[DFT-PBE] monoclinic Sr3UO6 (P21/c): formation energy = -3.1 eV/atom [expt.: Sr3UO6 (P21): formation enthalpy = -3255.4 kJ/mol (298 K, from dissolution in 5.075 M HCl, solution calorimetry)]
[DFT-PBE] tetragonal NaLa2Sb4 (P-4m2): formation energy = -0.7 eV/atom
[DFT-r2SCAN] tetragonal TlYCl2F2 (P4/mmm): formation energy = -2.9 eV/atom
[DFT-r2SCAN] tetragonal Sr3V2H2O5 (I4/mmm): formation energy = -2.3 eV/atom
[DFT-r2SCAN] Mn2Be3Si (P63/mmc): formation energy = -0.3 eV/atom
[DFT-HSE06] orthorhombic SrCu2O3 (Cmmm): formation energy = -1.4 eV/atom
[DFT-r2SCAN] tetragonal MgTiTeO6 (P42nm): formation energy = -2.3 eV/atom
[r²SCAN+U] monoclinic Ho2CoPa4O14 (C2): formation energy = -3.8 eV/atom
[DFT-PBE] hexagonal Cr3Mn4C3 (P63mc): formation energy = -0.1 eV/atom
[DFT-r2SCAN] tetragonal TaW4Sb4 (I4/m): formation energy = 0.2 eV/atom
[DFT-PBE] α-FePO4: formation energy = -1.8 eV/atom [expt.: formation enthalpy = -1267 kJ/mol (α, 298 K)]
[DFT-PBE] hexagonal U3IrPt2Sn3 (P-62m): formation energy = -0.5 eV/atom
[r²SCAN+rVV10] GeTe (R-3m): formation energy = -0.1 eV/atom [expt.: GeTe (R3m): formation enthalpy = -33.5 kJ/mol]
[DFT-PBE] orthorhombic CoPt (Pnma): formation energy = -0.1 eV/atom [expt.: CoPt (P4/mmm): formation enthalpy = -25 kJ/mol (thermochemical compilation)]
[DFT-PBE] TmMgZn (P-62m): formation energy = -0.3 eV/atom
[r²SCAN+D4] triclinic C4H4I2 (P-1): formation energy = 0.2 eV/atom
[DFT-r2SCAN] In2AlHTe3S (Cm): formation energy = -0.5 eV/atom
[DFT-r2SCAN] cubic ScCo4Ni (F-43m): formation energy = -0.1 eV/atom
[r²SCAN+rVV10] tetragonal Rb2FeBr5 (I4mm): formation energy = -1.4 eV/atom
[DFT-r2SCAN] tetragonal CsMnSbSe4 (I-4): formation energy = -0.7 eV/atom
[DFT-r2SCAN] theta-CuGa2 (P4/mmm): formation energy = -0.1 eV/atom
[r²SCAN+D4] monoclinic P4O6S2 (C2/c): formation energy = -1.5 eV/atom
[DFT-r2SCAN] monoclinic AlSbOF6 (C2/m): formation energy = -2.9 eV/atom
[r²SCAN+rVV10] cubic Ba6Bi2AsN (Fm-3m): formation energy = -1.0 eV/atom
[r²SCAN+U+rVV10] triclinic Fe3OCl6 (P-1): formation energy = -1.2 eV/atom
[r²SCAN+rVV10] orthorhombic Bi2O3 (Cmc21): formation energy = -1.3 eV/atom [expt.: Bi2O3 (P21/c): formation enthalpy = -137.1 kcal/mol (291 K)]
[DFT-r2SCAN] CeHf3N4 (I4/mmm): formation energy = -1.7 eV/atom
[DFT-r2SCAN] monoclinic Sc3Ta2N6 (C2/m): formation energy = -1.7 eV/atom
[DFT-r2SCAN] hexagonal La2Hg3Ga (P6/mmm): formation energy = -0.6 eV/atom
[r²SCAN+U] monoclinic CoFeF6 (C2/m): formation energy = -2.4 eV/atom
[DFT-r2SCAN] orthorhombic Zn(OH)F (Pnma): formation energy = -1.8 eV/atom
[DFT-r2SCAN] tetragonal Sr2MnFeO5 (P4/mmm): formation energy = -2.5 eV/atom